DFT results

| Crystal | Symmetry | Case | Theory | Mean atomic volume [Å³/atom] | experimental value |
|---|---|---|---|---|---|
| HgNi | Pm-3m | -1.5% biaxial strain in the (001) plane | PBEsol | 15 | unstrained HgNi (P4/mmm): volume = 13.98 Å³/atom (diffraction) |
| Ba2CuO2F | R-3m | - | PBEsol | 21 | - |
| CdPb2S3 (cadmium lead sulfide) | Immm, orthorhombic | biaxially strained by -0.8% in the (001) plane | PBEsol | 23 | - |
| LiLaSe2 (lithium lanthanum selenide) | R-3m, rhombohedral | - | HSE06 | 26 | - |
| Cs3KAg2As2 (cesium potassium silver arsenide) | Pm, monoclinic | - | PBEsol | 34 | - |
| CsKRb2Mg4P4 | I4mm, tetragonal | - | LDA | 26 | - |
| Os2N (osmium nitride) | P6_3/mmc, hexagonal | - | PET-OMat-S (machine-learned potential) | 12 | - |
| ordered Mg0.75Cd0.25Te | P-43m, cubic | uniaxial strain ε = -0.5% along [111] | PBEsol | 34 | - |
| KRbAuBr3Cl | Pm, monoclinic | - | PET-MAD-S 1.6 (machine-learned potential) | 35 | - |
| HgBe4Se2Te3 | R3m, rhombohedral | - | PBEsol | 22 | - |
| KCaSb (potassium calcium antimonide) | P6_3/mmc, hexagonal | - | mBEEF | 33 | - |
| Au2InSn | R3m | - | HSE03 | 23 | - |
| Ti2Ga intermetallic | Cmcm, orthorhombic | - | r2SCAN | 16 | Ti2Ga (P63/mmc): volume = 16.15 Å³/atom (diffraction) |
| rubidium silanide (RbSiH3) | P2_1/m, monoclinic | - | LDA | 16 | - |
| Ga2Al2PSb3 | Cm, monoclinic | - | PBEsol | 26 | - |
| KHI2 | I4/mcm, tetragonal | biaxially strained by +3% in the (001) plane | r2SCAN | 36 | - |